Relaxed structures from a DFT study of interstitial Ru in Dy2O3 (Ia-3)

They can include metastable forms and reference structures, such as a clean host or a free molecule. Learned potentials proposed many of the starting structures, and made any amorphous part.

A periodic cell (Dy32O48Ru, charge +6, net moment 2 μB), relaxed in HSE06:
81
Lattice="0 0 -10.5989 0 10.5989 0 10.5989 0 0" pbc="T T T"
Dy 7.91 7.555 -10.573
O 3.277 1.328 -9.499
O 6.783 3.938 -9.54
O 1.505 6.694 -9.512
O 9.053 9.146 -9.476
Ru 1.285 1.282 -9.361
O 9.924 1.347 -9.313
O 1.172 3.172 -9.258
O 1.302 9.972 -9.287
O 3.909 4.231 -9.183
O 6.346 6.816 -9.208
O 4.232 9.125 -9.187
O 6.694 1.091 -9.095
O 9.265 6.268 -9.08
Dy 5.322 2.697 -8.23
Dy 10.542 7.855 -8.233
Dy 2.379 5.326 -7.904
Dy 7.561 5.324 -7.931
Dy 8.283 10.558 -7.898
Dy 3.164 10.412 -7.761
Dy 5.351 7.914 -7.568
Dy 10.359 2.851 -7.473
O 1.345 1.156 -7.437
O 3.931 6.308 -6.807
O 6.703 9.561 -6.795
O 4.221 1.428 -6.699
O 6.302 3.792 -6.667
O 9.128 4.388 -6.69
O 1.063 6.775 -6.664
O 9.593 9.12 -6.635
O 9.138 1.418 -6.364
O 1.412 3.883 -6.419
O 6.798 6.687 -6.322
O 3.899 9.141 -6.221
Dy 2.699 2.377 -5.286
Dy 5.325 5.329 -5.274
Dy 2.667 7.57 -5.278
Dy 7.951 8.272 -5.276
Dy 5.353 10.594 -5.263
Dy 7.907 3.033 -5.247
Dy 10.596 5.336 -5.248
Dy 10.512 10.586 -5.203
O 6.809 1.389 -4.264
O 3.782 3.936 -4.298
O 1.518 9.258 -4.316
O 9.119 6.689 -4.224
O 1.09 1.508 -3.913
O 9.561 3.808 -3.897
O 4.269 6.799 -3.912
O 6.378 9.109 -3.916
O 3.931 1.065 -3.824
O 6.686 4.278 -3.803
O 1.385 6.336 -3.782
O 9.257 9.604 -3.741
Dy 5.326 2.667 -3.043
Dy 0.026 7.917 -3.044
Dy 7.545 0.029 -2.69
Dy 8.269 5.331 -2.652
Dy 3.03 5.354 -2.686
Dy 2.366 10.544 -2.744
Dy 10.55 2.707 -2.328
Dy 5.326 7.957 -2.331
O 9.155 1.12 -1.555
O 4.414 3.926 -1.478
O 6.69 6.388 -1.495
O 3.962 9.586 -1.488
O 1.43 4.193 -1.432
O 1.1 9.087 -1.429
O 6.274 1.526 -1.343
O 9.608 6.863 -1.339
O 9.12 3.973 -1.019
O 3.803 6.707 -1.04
O 6.861 9.268 -0.994
O 1.339 1.278 -0.64
Dy 10.174 10.218 -0.375
Dy 2.926 3.137 -0.207
Dy 7.866 2.369 -0.056
Dy 10.587 5.398 -0.09
Dy 5.351 5.371 -0.006
Dy 2.704 8.285 -0.047
Dy 5.379 10.528 -0.012

A periodic cell (Dy32O48Ru, charge +6, net moment 2 μB), relaxed in HSE06:
81
Lattice="0 0 -10.5989 0 10.5989 0 10.5989 0 0" pbc="T T T"
O 3.807 1.387 -9.572
O 6.774 3.956 -9.633
O 1.503 6.664 -9.522
O 4.183 9.082 -9.283
O 8.783 9.137 -9.274
O 9.522 1.489 -9.237
O 1.07 3.781 -9.224
O 6.632 1.117 -9.095
O 3.946 4.307 -9.141
O 6.64 7.121 -9.148
O 1.346 9.622 -9.14
O 9.151 6.625 -8.786
Dy 5.248 2.683 -8.301
Dy 0.303 7.97 -8.216
Dy 2.984 0.043 -7.98
Dy 7.701 4.999 -7.983
Ru 7.959 7.943 -7.955
Dy 8.216 0.288 -7.929
Dy 2.335 5.244 -7.931
Dy 5.016 7.916 -7.696
Dy 0.07 2.604 -7.611
O 6.767 9.26 -7.125
O 1.372 0.981 -6.77
O 9.285 4.169 -6.817
O 3.973 6.264 -6.772
O 9.278 8.765 -6.763
O 4.248 1.507 -6.688
O 6.395 3.798 -6.675
O 7.135 6.749 -6.638
O 1.135 6.804 -6.629
O 3.815 9.222 -6.39
O 9.143 1.331 -6.279
O 1.51 3.901 -6.34
Dy 5.23 0.034 -5.28
Dy 2.643 2.296 -5.308
Dy 7.985 2.966 -5.255
Dy 5.285 5.207 -5.271
Dy 0.021 5.279 -5.297
Dy 0.043 0.018 -5.231
Dy 2.702 7.598 -5.25
Dy 7.93 8.203 -5.014
O 6.772 1.356 -4.317
O 3.831 3.911 -4.279
O 9.099 6.617 -4.182
O 1.523 9.207 -4.245
O 6.275 9.123 -3.969
O 1.035 1.465 -3.927
O 9.578 3.795 -3.918
O 4.323 6.755 -3.942
O 3.926 1.022 -3.823
O 6.691 4.235 -3.792
O 1.403 6.326 -3.803
O 9.236 9.507 -3.815
Dy 5.315 2.63 -2.999
Dy 0.054 7.918 -2.985
Dy 7.613 0.056 -2.694
Dy 3.01 5.291 -2.67
Dy 8.304 5.231 -2.619
Dy 2.308 10.595 -2.644
Dy 0.003 2.657 -2.314
Dy 5.263 7.968 -2.328
O 9.226 1.052 -1.52
O 1.392 4.265 -1.49
O 6.681 6.379 -1.498
O 3.915 9.56 -1.51
O 6.339 1.493 -1.395
O 4.283 3.822 -1.386
O 0.995 9.132 -1.371
O 9.642 6.763 -1.344
O 3.795 6.679 -1.068
O 6.818 9.269 -1.131
O 1.488 1.377 -1.034
O 9.145 3.931 -0.996
Dy 7.987 7.684 -0.299
Dy 7.932 2.321 -0.058
Dy 5.274 5.269 -0.082
Dy 2.617 8.288 -0.063
Dy 5.297 0.009 -0.017
Dy 0.032 0.08 -0.041
Dy 2.676 2.992 -0.005
Dy 0.088 5.253 -0.033

A periodic cell (Dy32O48Ru), relaxed in HSE06 with forces of up to 0.14 eV/Å left:
81
Lattice="0 0 -10.5989 0 10.5989 0 10.5989 0 0" pbc="T T T"
Dy 2.673 3.027 -10.591
Dy 5.348 5.34 -10.559
Dy 10.549 5.302 -10.561
Dy 5.304 10.584 -10.587
O 9.287 9.348 -9.854
O 3.804 1.382 -9.555
O 1.497 6.673 -9.58
O 6.826 3.949 -9.52
O 9.579 1.558 -9.27
O 1.036 3.797 -9.218
O 4.265 9.079 -9.205
O 6.672 1.066 -9.116
O 3.945 4.289 -9.082
O 6.457 6.851 -9.119
O 1.44 9.615 -9.141
O 9.17 6.484 -9.034
Dy 0.091 8.008 -8.352
Dy 5.302 2.659 -8.301
Dy 8.328 0.032 -8.097
Dy 2.281 5.292 -7.952
Dy 3.015 0.005 -7.945
Ru 7.948 7.949 -7.949
Dy 7.569 5.263 -7.8
Dy 10.595 2.639 -7.598
Dy 5.205 7.888 -7.545
O 6.727 9.411 -6.862
O 1.352 1.009 -6.815
O 9.226 4.23 -6.78
O 3.857 6.28 -6.755
O 9.439 9.044 -6.777
O 4.263 1.5 -6.68
O 1.034 6.817 -6.691
O 6.318 3.737 -6.627
O 9.072 1.348 -6.378
O 1.494 3.914 -6.341
O 3.801 9.224 -6.318
O 6.614 6.546 -6.046
Dy 2.626 2.27 -5.305
Dy 7.94 2.956 -5.272
Dy 10.592 5.314 -5.311
Dy 2.626 7.589 -5.282
Dy 5.348 10.593 -5.335
Dy 10.548 10.555 -5.338
Dy 5.186 5.191 -5.249
Dy 7.9 8.185 -5.224
O 1.465 9.213 -4.293
O 6.797 1.351 -4.241
O 9.125 6.644 -4.216
O 3.691 3.851 -4.138
O 0.994 1.453 -3.984
O 3.952 0.985 -3.864
O 9.548 3.809 -3.94
O 4.205 6.766 -3.893
O 6.318 9.118 -3.926
O 1.362 6.335 -3.795
O 9.221 9.526 -3.809
O 6.631 4.186 -3.75
Dy 0.006 7.948 -2.973
Dy 5.264 2.608 -2.949
Dy 2.327 10.588 -2.707
Dy 7.634 0.006 -2.648
Dy 2.973 5.309 -2.591
Dy 8.262 5.292 -2.65
Dy 0.035 2.688 -2.349
Dy 5.293 7.948 -2.326
O 9.266 1.111 -1.548
O 6.676 6.37 -1.488
O 3.937 9.561 -1.503
O 6.35 1.489 -1.357
O 1.347 4.313 -1.434
O 9.579 6.777 -1.371
O 1.094 9.13 -1.405
O 4.304 3.844 -1.315
O 1.609 1.447 -1.161
O 9.101 3.947 -1.058
O 6.773 9.252 -1.082
O 3.834 6.683 -1.005
Dy 7.998 7.711 -0.072
Dy 0.115 0.108 -0.05
Dy 7.957 2.342 -0.026
Dy 2.673 8.307 -0.016

A periodic cell (Dy32O48Ru, charge +6, net moment 2 μB), relaxed in DD-RSH-CAM:
81
Lattice="0 0 -10.5989 0 10.5989 0 10.5989 0 0" pbc="T T T"
Dy 5.436 5.27 -10.59
Dy 7.912 7.567 -10.578
Dy 2.609 8.427 -10.566
O 1.548 6.694 -9.55
O 3.251 1.339 -9.466
O 6.811 3.918 -9.529
O 9.045 9.16 -9.499
Ru 1.286 1.294 -9.32
O 9.947 1.333 -9.282
O 1.157 3.24 -9.253
O 1.313 9.929 -9.265
O 3.936 4.24 -9.194
O 6.343 6.788 -9.224
O 4.238 9.146 -9.178
O 6.684 1.083 -9.104
O 9.273 6.297 -9.085
Dy 5.315 2.686 -8.223
Dy 10.556 7.894 -8.25
Dy 2.385 5.316 -7.903
Dy 7.588 5.332 -7.92
Dy 8.29 10.566 -7.904
Dy 3.152 10.416 -7.736
Dy 5.352 7.911 -7.58
O 1.352 1.145 -7.352
Dy 10.412 2.849 -7.448
O 3.934 6.31 -6.789
O 6.709 9.557 -6.798
O 4.244 1.424 -6.689
O 6.309 3.802 -6.674
O 9.135 4.378 -6.694
O 1.075 6.793 -6.692
O 9.592 9.119 -6.654
O 9.126 1.418 -6.361
O 1.429 3.918 -6.369
O 6.799 6.687 -6.327
O 3.92 9.135 -6.211
Dy 5.366 0.005 -5.275
Dy 2.686 2.347 -5.315
Dy 5.336 5.325 -5.277
Dy 10.58 5.355 -5.267
Dy 2.666 7.576 -5.277
Dy 7.971 8.276 -5.3
Dy 7.916 3.031 -5.249
Dy 10.531 10.594 -5.238
O 6.805 1.395 -4.254
O 3.794 3.903 -4.33
O 1.517 9.26 -4.315
O 9.101 6.695 -4.221
O 1.096 1.498 -3.912
O 9.561 3.821 -3.899
O 6.396 9.109 -3.919
O 3.936 1.05 -3.814
O 6.68 4.272 -3.8
O 1.372 6.347 -3.815
O 4.248 6.777 -3.848
O 9.261 9.605 -3.775
Dy 5.326 2.662 -3.03
Dy 0.015 7.918 -3.041
Dy 2.971 5.256 -2.791
Dy 7.581 0.048 -2.7
Dy 8.27 5.323 -2.656
Dy 2.356 10.545 -2.738
Dy 5.39 7.999 -2.395
Dy 10.559 2.7 -2.321
O 9.156 1.119 -1.55
O 4.366 3.945 -1.485
O 1.416 4.233 -1.478
O 6.645 6.396 -1.504
O 3.951 9.478 -1.479
O 1.078 9.092 -1.445
O 6.285 1.528 -1.334
O 9.586 6.842 -1.343
O 9.116 3.963 -1.018
O 3.655 6.649 -0.978
O 6.853 9.274 -1.025
O 1.329 1.319 -0.649
Dy 10.212 10.254 -0.361
Dy 2.857 3.149 -0.195
Dy 10.589 5.381 -0.082
Dy 7.903 2.342 -0.043
Dy 5.383 10.526 -0.012

A periodic cell (Dy32O48Ru, charge +5, net moment 3 μB), relaxed in DD-RSH-CAM with forces of up to 0.13 eV/Å left:
81
Lattice="0 0 -10.5989 0 10.5989 0 10.5989 0 0" pbc="T T T"
O 3.809 1.387 -9.563
O 6.764 3.957 -9.623
O 1.489 6.667 -9.517
O 4.17 9.086 -9.267
O 8.756 9.127 -9.257
O 9.518 1.488 -9.23
O 1.057 3.787 -9.22
O 6.63 1.127 -9.087
O 3.934 4.308 -9.138
O 6.64 7.14 -9.127
O 1.34 9.622 -9.132
O 9.127 6.639 -8.755
Dy 5.231 2.682 -8.295
Dy 0.292 7.97 -8.215
Dy 2.979 0.056 -7.972
Dy 7.682 5.005 -7.971
Dy 8.215 0.292 -7.926
Dy 2.32 5.242 -7.925
Ru 7.949 7.948 -7.949
Dy 5.007 7.926 -7.682
Dy 0.068 2.615 -7.602
O 6.77 9.257 -7.142
O 1.365 0.989 -6.759
O 9.267 4.17 -6.81
O 3.959 6.274 -6.765
O 9.257 8.756 -6.77
O 4.242 1.51 -6.677
O 6.379 3.809 -6.667
O 1.128 6.81 -6.63
O 7.141 6.769 -6.64
O 3.81 9.229 -6.38
O 9.133 1.34 -6.274
O 1.49 3.911 -6.334
Dy 5.207 0.043 -5.256
Dy 2.638 2.313 -5.295
Dy 5.256 5.206 -5.255
Dy 0.012 5.286 -5.286
Dy 0.043 0.042 -5.206
Dy 7.972 2.979 -5.244
Dy 2.683 7.601 -5.231
Dy 7.927 8.214 -5.006
O 6.76 1.365 -4.309
O 3.821 3.919 -4.265
O 9.087 6.63 -4.17
O 1.511 9.219 -4.242
O 6.274 9.132 -3.959
O 1.033 1.476 -3.919
O 9.562 3.807 -3.911
O 4.309 6.76 -3.933
O 3.92 1.032 -3.821
O 6.677 4.241 -3.787
O 1.387 6.335 -3.807
O 9.23 9.517 -3.81
Dy 5.295 2.637 -2.986
Dy 0.055 7.925 -2.979
Dy 7.601 0.066 -2.683
Dy 2.985 5.295 -2.661
Dy 2.313 0.003 -2.637
Dy 8.296 5.231 -2.615
Dy 0.004 2.66 -2.313
Dy 5.244 7.971 -2.319
O 9.22 1.056 -1.511
O 1.379 4.265 -1.477
O 6.668 6.379 -1.489
O 3.911 9.561 -1.491
O 6.335 1.49 -1.387
O 4.265 3.821 -1.379
O 0.989 9.136 -1.365
O 9.623 6.764 -1.339
O 3.788 6.676 -1.057
O 6.81 9.266 -1.128
O 1.477 1.378 -1.033
O 9.137 3.932 -0.989
Dy 7.971 7.682 -0.292
Dy 7.926 2.318 -0.054
Dy 5.256 5.256 -0.092
Dy 2.616 8.295 -0.067
Dy 5.287 0.011 -0.012
Dy 0.043 0.091 -0.043
Dy 2.66 2.984 -0.003
Dy 0.092 5.254 -0.042

A periodic cell (Dy32O48Ru, charge +4, net moment 2 μB), relaxed in DD-RSH-CAM with forces of up to 0.12 eV/Å left:
81
Lattice="0 0 -10.5989 0 10.5989 0 10.5989 0 0" pbc="T T T"
O 3.809 1.386 -9.563
O 6.76 3.944 -9.613
O 1.482 6.678 -9.52
O 4.191 9.078 -9.268
O 8.89 9.153 -9.295
O 9.531 1.51 -9.239
O 1.055 3.796 -9.216
O 6.643 1.11 -9.093
O 3.93 4.306 -9.123
O 6.592 7.01 -9.137
O 1.368 9.628 -9.146
O 9.129 6.632 -8.729
Dy 5.241 2.671 -8.3
Dy 0.266 8.01 -8.216
Dy 2.992 0.04 -7.972
Dy 7.639 5.038 -7.957
Dy 8.258 0.258 -7.94
Dy 2.307 5.257 -7.924
Ru 7.949 7.949 -7.949
Dy 5.032 7.887 -7.68
Dy 0.058 2.626 -7.597
O 6.769 9.265 -7.167
O 1.369 0.991 -6.774
O 9.254 4.187 -6.804
O 3.931 6.268 -6.751
O 9.305 8.886 -6.76
O 4.244 1.501 -6.681
O 6.366 3.787 -6.658
O 7.008 6.743 -6.603
O 1.107 6.818 -6.629
O 3.817 9.217 -6.377
O 9.137 1.353 -6.285
O 1.489 3.911 -6.334
Dy 5.217 0.037 -5.268
Dy 2.639 2.304 -5.295
Dy 5.284 5.237 -5.263
Dy 0.008 5.289 -5.288
Dy 0.031 0.015 -5.235
Dy 7.975 2.979 -5.247
Dy 2.676 7.597 -5.236
Dy 7.946 8.211 -5.081
O 6.768 1.36 -4.304
O 3.825 3.921 -4.272
O 9.091 6.635 -4.187
O 1.502 9.212 -4.24
O 6.299 9.122 -3.98
O 1.026 1.474 -3.926
O 9.563 3.81 -3.904
O 4.301 6.768 -3.93
O 3.921 1.024 -3.824
O 6.684 4.241 -3.785
O 1.384 6.335 -3.797
O 9.23 9.517 -3.807
Dy 5.293 2.642 -2.994
Dy 0.034 7.926 -2.97
Dy 7.604 0.043 -2.684
Dy 3.001 5.292 -2.659
Dy 2.298 0.005 -2.639
Dy 8.293 5.253 -2.614
Dy 0.006 2.655 -2.304
Dy 5.264 7.97 -2.329
O 9.213 1.056 -1.513
O 1.377 4.273 -1.474
O 6.667 6.379 -1.492
O 3.915 9.561 -1.501
O 6.334 1.487 -1.394
O 4.272 3.823 -1.372
O 0.997 9.127 -1.368
O 9.599 6.774 -1.318
O 3.796 6.684 -1.058
O 6.806 9.261 -1.111
O 1.473 1.376 -1.026
O 9.129 3.937 -0.994
Dy 7.951 7.685 -0.217
Dy 7.922 2.318 -0.051
Dy 5.268 5.282 -0.063
Dy 2.623 8.299 -0.062
Dy 5.291 0.008 -0.01
Dy 0.015 0.06 -0.036
Dy 2.66 2.993 -0.003
Dy 0.081 5.26 -0.03

A periodic cell (Dy32O48Ru, charge +3, net moment 1 μB), relaxed in DD-RSH-CAM:
81
Lattice="0 0 -10.5989 0 10.5989 0 10.5989 0 0" pbc="T T T"
O 3.814 1.38 -9.569
O 6.773 3.934 -9.609
O 1.512 6.662 -9.54
O 4.219 9.084 -9.261
O 8.929 9.153 -9.345
O 9.543 1.496 -9.237
O 1.062 3.793 -9.222
O 6.57 6.973 -9.167
O 6.654 1.083 -9.098
O 3.942 4.29 -9.128
O 1.369 9.597 -9.141
O 9.169 6.555 -8.926
Dy 5.266 2.663 -8.305
Dy 0.204 7.967 -8.257
Dy 2.994 0.026 -7.976
Dy 7.658 5.099 -7.98
Ru 7.958 7.943 -7.956
Dy 8.259 0.188 -7.932
Dy 2.325 5.262 -7.936
Dy 5.114 7.919 -7.655
Dy 0.052 2.624 -7.607
O 6.748 9.332 -6.986
O 1.377 0.997 -6.784
O 9.263 4.204 -6.814
O 3.95 6.289 -6.771
O 4.256 1.494 -6.689
O 6.375 3.791 -6.675
O 1.099 6.802 -6.651
O 9.347 8.914 -6.745
O 6.988 6.732 -6.567
O 3.806 9.223 -6.372
O 9.144 1.353 -6.302
O 1.504 3.907 -6.343
Dy 0.029 -0.001 -5.261
Dy 5.264 0.014 -5.301
Dy 2.653 2.295 -5.303
Dy 7.979 2.978 -5.274
Dy 5.304 5.248 -5.286
Dy 0.018 5.284 -5.297
Dy 2.678 7.593 -5.263
Dy 7.934 8.244 -5.112
O 6.787 1.362 -4.303
O 3.837 3.922 -4.282
O 1.509 9.21 -4.253
O 9.1 6.638 -4.216
O 1.034 1.465 -3.934
O 9.572 3.798 -3.92
O 4.306 6.771 -3.939
O 6.305 9.129 -3.947
O 3.937 1.018 -3.835
O 6.692 4.241 -3.806
O 1.396 6.33 -3.811
O 9.239 9.527 -3.804
Dy 5.306 2.638 -3.005
Dy 0.041 7.923 -2.991
Dy 7.609 0.037 -2.676
Dy 3.008 5.29 -2.662
Dy 2.31 10.596 -2.651
Dy 8.308 5.25 -2.637
Dy 0.012 2.65 -2.308
Dy 5.277 7.963 -2.322
O 9.225 1.046 -1.507
O 1.381 4.269 -1.478
O 6.678 6.359 -1.509
O 3.922 9.556 -1.502
O 6.345 1.489 -1.393
O 4.284 3.822 -1.379
O 9.612 6.757 -1.366
O 1.012 9.114 -1.374
O 3.809 6.676 -1.059
O 6.817 9.248 -1.097
O 1.481 1.365 -1.032
O 9.13 3.926 -1.01
Dy 7.982 7.642 -0.201
Dy 5.289 5.288 -0.052
Dy 0.015 0.039 -0.027
Dy 5.3 0.003 -0.016
Dy 7.938 2.309 -0.038
Dy 2.665 2.992 -0.01
Dy 0.054 5.273 -0.012
Dy 2.64 8.292 -0.05

A periodic cell (Dy32O48Ru, charge +2), relaxed in DD-RSH-CAM:
81
Lattice="0 0 -10.5989 0 10.5989 0 10.5989 0 0" pbc="T T T"
Dy 0.03 5.291 -10.593
O 3.811 1.381 -9.569
O 6.782 3.928 -9.593
O 1.518 6.663 -9.539
O 9 9.168 -9.388
O 4.226 9.092 -9.261
O 9.543 1.503 -9.236
O 1.058 3.799 -9.222
O 6.526 6.901 -9.182
O 6.654 1.077 -9.104
O 3.942 4.285 -9.122
O 1.375 9.581 -9.132
O 9.184 6.511 -8.997
Dy 5.272 2.661 -8.306
Dy 0.161 7.956 -8.258
Dy 2.993 0.022 -7.975
Dy 7.657 5.143 -7.969
Ru 7.958 7.943 -7.956
Dy 8.262 0.145 -7.943
Dy 2.325 5.266 -7.937
Dy 5.157 7.93 -7.655
Dy 0.045 2.625 -7.607
O 6.733 9.376 -6.915
O 1.376 1.003 -6.789
O 9.263 4.21 -6.808
O 3.943 6.305 -6.779
O 4.261 1.489 -6.69
O 6.374 3.785 -6.677
O 1.092 6.794 -6.651
O 9.39 8.984 -6.73
O 6.916 6.718 -6.524
O 3.8 9.223 -6.372
O 9.134 1.36 -6.318
O 1.507 3.906 -6.342
Dy 2.658 2.289 -5.305
Dy 7.978 2.979 -5.278
Dy 0.016 5.285 -5.298
Dy 5.323 5.274 -5.302
Dy 2.677 7.595 -5.27
Dy 0.012 10.58 -5.288
Dy 5.289 10.595 -5.32
Dy 7.945 8.244 -5.154
O 6.792 1.36 -4.298
O 3.835 3.925 -4.284
O 1.503 9.209 -4.258
O 9.108 6.638 -4.223
O 1.032 1.466 -3.938
O 9.572 3.795 -3.918
O 4.3 6.777 -3.94
O 6.321 9.12 -3.941
O 3.94 1.017 -3.833
O 6.693 4.245 -3.81
O 1.397 6.329 -3.809
O 9.239 9.527 -3.799
Dy 5.308 2.642 -3.011
Dy 0.036 7.923 -2.99
Dy 7.61 0.028 -2.674
Dy 3.014 5.293 -2.657
Dy 2.306 10.593 -2.655
Dy 8.307 5.259 -2.64
Dy 0.011 2.645 -2.301
Dy 5.282 7.962 -2.324
O 9.225 1.042 -1.502
O 1.378 4.27 -1.48
O 6.678 6.359 -1.514
O 3.922 9.556 -1.504
O 6.345 1.492 -1.395
O 4.286 3.821 -1.375
O 9.596 6.766 -1.372
O 1.018 9.11 -1.374
O 3.815 6.678 -1.055
O 6.809 9.248 -1.089
O 1.482 1.362 -1.029
O 9.125 3.927 -1.016
Dy 7.972 7.641 -0.159
Dy 5.302 0.003 -0.014
Dy 10.595 0.013 -0.009
Dy 7.939 2.309 -0.034
Dy 2.661 2.998 -0.007
Dy 5.305 5.306 -0.026
Dy 2.641 8.291 -0.043

A periodic cell (Dy32O48Ru, charge +1, net moment 1 μB), relaxed in DD-RSH-CAM:
81
Lattice="0 0 -10.5989 0 10.5989 0 10.5989 0 0" pbc="T T T"
Dy 0.004 5.311 -10.582
O 3.808 1.37 -9.568
O 6.771 3.883 -9.603
O 1.507 6.671 -9.537
O 9.036 9.176 -9.414
O 6.311 6.726 -9.285
O 4.229 9.102 -9.257
O 9.564 1.502 -9.233
O 1.041 3.815 -9.222
O 6.673 1.053 -9.098
O 3.924 4.249 -9.127
O 1.38 9.572 -9.126
O 9.164 6.468 -9.04
Dy 5.279 2.641 -8.31
Dy 0.121 7.971 -8.237
Dy 2.991 0.011 -7.967
Dy 7.609 5.164 -7.991
Ru 7.959 7.943 -7.956
Dy 8.308 0.123 -7.921
Dy 2.327 5.276 -7.945
Dy 5.197 7.915 -7.675
Dy 0.039 2.646 -7.602
O 6.753 9.418 -6.872
O 1.395 1.039 -6.785
O 9.244 4.235 -6.814
O 3.939 6.314 -6.785
O 4.277 1.472 -6.689
O 6.353 3.785 -6.679
O 1.089 6.784 -6.654
O 9.606 9.159 -6.627
O 6.881 6.71 -6.498
O 3.812 9.215 -6.375
O 9.146 1.404 -6.309
O 1.51 3.917 -6.343
Dy 0.032 0.023 -5.263
Dy 2.681 2.301 -5.309
Dy 7.969 2.993 -5.289
Dy 0.009 5.293 -5.307
Dy 5.331 5.301 -5.309
Dy 2.668 7.606 -5.282
Dy 5.315 10.575 -5.33
Dy 8.011 8.284 -5.205
O 6.808 1.355 -4.295
O 3.848 3.931 -4.296
O 9.118 6.652 -4.233
O 1.526 9.228 -4.234
O 1.092 1.524 -3.903
O 9.569 3.798 -3.922
O 4.278 6.782 -3.946
O 6.353 9.097 -3.945
O 3.96 1.008 -3.837
O 6.691 4.25 -3.811
O 1.386 6.335 -3.812
O 9.255 9.546 -3.767
Dy 5.311 2.634 -3.02
Dy 0.037 7.935 -2.979
Dy 7.608 0.012 -2.666
Dy 2.995 5.279 -2.672
Dy 2.324 0.008 -2.641
Dy 8.309 5.275 -2.647
Dy 0.007 2.653 -2.293
Dy 5.282 7.951 -2.334
O 9.226 1.037 -1.502
O 1.358 4.279 -1.476
O 6.662 6.34 -1.546
O 3.932 9.551 -1.5
O 6.348 1.489 -1.391
O 4.226 3.763 -1.41
O 9.564 6.789 -1.368
O 1.04 9.104 -1.367
O 3.792 6.658 -1.079
O 6.8 9.234 -1.08
O 1.47 1.356 -1.017
O 9.109 3.932 -1.018
Dy 7.906 7.602 -0.108
Dy 7.948 2.294 -0.024
Dy 2.638 2.987 -0.004
Dy 5.287 5.264 -0.05
Dy 2.651 8.281 -0.031
Dy 5.309 10.594 -0.005
Dy 10.586 10.585 -0.004

A periodic cell (Dy32O48Ru, net moment 2 μB), relaxed in DD-RSH-CAM with forces of up to 0.13 eV/Å left:
81
Lattice="0 0 -10.5989 0 10.5989 0 10.5989 0 0" pbc="T T T"
Dy 0.004 0.001 -10.595
Dy 5.312 10.583 -10.584
O 3.807 1.368 -9.555
O 6.784 3.904 -9.568
O 1.518 6.664 -9.555
O 9.144 9.227 -9.569
O 9.556 1.518 -9.232
O 1.05 3.798 -9.23
O 6.333 6.755 -9.226
O 4.235 9.104 -9.226
O 6.67 1.062 -9.106
O 3.928 4.247 -9.107
O 9.229 6.328 -9.143
O 1.395 9.568 -9.112
Dy 5.288 2.643 -8.292
Dy 0.072 7.943 -8.293
Dy 8.292 0.072 -7.954
Dy 2.983 0.015 -7.947
Dy 7.605 5.226 -7.943
Dy 2.315 5.282 -7.95
Ru 7.949 7.948 -7.949
Dy 0.01 2.654 -7.605
Dy 5.226 7.953 -7.604
O 1.371 1.05 -6.79
O 9.227 4.235 -6.791
O 3.903 6.329 -6.785
O 6.669 9.568 -6.754
O 4.248 1.499 -6.667
O 6.342 3.78 -6.665
O 1.063 6.791 -6.671
O 9.564 9.141 -6.671
O 9.114 1.393 -6.329
O 1.492 3.928 -6.342
O 6.754 6.669 -6.328
O 3.78 9.232 -6.342
Dy 10.596 0.002 -5.297
Dy 2.649 2.313 -5.295
Dy 7.947 2.983 -5.285
Dy 5.294 5.296 -5.302
Dy 10.585 5.313 -5.313
Dy 2.644 7.603 -5.287
Dy 5.297 10.595 -5.293
Dy 7.953 8.291 -5.226
O 6.792 1.371 -4.248
O 3.8 3.924 -4.248
O 9.106 6.67 -4.235
O 1.5 9.229 -4.248
O 1.049 1.497 -3.926
O 9.555 3.806 -3.93
O 4.249 6.791 -3.927
O 6.329 9.113 -3.903
O 3.924 1.049 -3.799
O 6.668 4.248 -3.799
O 1.369 6.341 -3.807
O 9.232 9.555 -3.781
Dy 5.296 2.647 -2.985
Dy 0.014 7.949 -2.985
Dy 2.986 5.295 -2.65
Dy 8.293 5.287 -2.654
Dy 2.313 0.002 -2.648
Dy 7.604 0.01 -2.644
Dy 0.002 2.65 -2.312
Dy 5.284 7.947 -2.313
O 9.229 1.049 -1.499
O 1.374 4.248 -1.499
O 6.665 6.341 -1.518
O 3.929 9.555 -1.492
O 6.342 1.491 -1.368
O 4.25 3.8 -1.372
O 9.568 6.784 -1.395
O 1.05 9.105 -1.371
O 1.499 1.373 -1.05
O 6.791 9.226 -1.063
O 9.106 3.926 -1.05
O 3.798 6.667 -1.05
Dy 7.945 7.605 -0.072
Dy 7.95 2.314 -0.013
Dy 2.65 2.984 -0.003
Dy 0.001 5.301 -0.005
Dy 5.302 5.296 -0.001
Dy 2.654 8.293 -0.011
